DFT results

compound; space group; system; theory; remark; result; experiment
LiMn2NaS4; Pmm2, #25; (001)-plane biaxial strain: +1%, cell clamped out of plane; vdW-DF2; not the ground state; "average DOS within approximately ±0.2 eV of the Fermi level 0.410 states/eV per atom; near-E_F spin polarization 86.52 %; highest spin magnetic moment among all atomic sites 3.862 μ_B"; -
lithium niobite; P-3m1, #164; -; DFT (PBE); doubtful: it includes the strain energy of another functional's geometry; formation energy from the elements -1.95 eV/atom; -
hexagonal cadmium(II) telluride; -; biaxially strained by +1% in the (0001) plane; DFT (PBE); -; volume 36.7 Å³ per atom; unstrained CdTe (F-43m): volume = 34.01 Å³/atom (diffraction)
AsB3O6; C2, #5; -; DFT (PBEsol); -; volume 10.9 Å³ per atom; -
zinc blende aluminium nitride; -; under uniaxial strain of +0.75% in the [111] direction; MEAM (force field); -; volume 10.4 Å³ per atom; unstrained AlN (P63mc): volume = 10.43 Å³/atom (diffraction)
GaInLa; P-6m2, #187; with the lattice vectors of LaHgGa; DFT (PBE); -; computed band gap 0.00 eV; -
CaMg2Bi2; P-3m1; -; PBE+D3(BJ); -; volume 29.1 Å³ per atom; volume = 29.57 Å³/atom (173 K, diffraction)
HfO6Sr2Zr; P4/mmm, #123; -; PBE0@PBE; -; computed band gap 6.08 eV; -